First-principles data

We ran r2SCAN+rVV10 on NaSn6Ge24MoTe32 (R3m) and found that its V/N is 28.2 Å^3/atom.
We ran r2SCAN on KAu5 (P6/mmm, #191) and found that its V/N is 21.4 Å^3/atom. In experiments on it, the volume is 20.75 Å³/atom (diffraction).
We ran r2SCAN on Cs6K6Ge8Ta6Si4O45 (C2, #5) and found that its V/N is 16.6 Å^3/atom.
We ran r2SCAN on CsSrMnCrN4 (Pbcm) and found that its V/N is 16.8 Å^3/atom.
We ran r2SCAN+U on Li4Mg2Mn2Sc3AlO12 (P2, #3) and found that its V/N is 9.7 Å^3/atom.
When NaLaTa2O7 (P4_122, #91) is calculated with r2SCAN, the V/N is 13.3 Å^3/atom.
We ran r2SCAN on AgPt5F28 (P-1, #2) and found that its V/N is 16.1 Å^3/atom.
We ran r2SCAN on PbGe24Si11O72 (P1, #1) and found that its V/N is 15.2 Å^3/atom.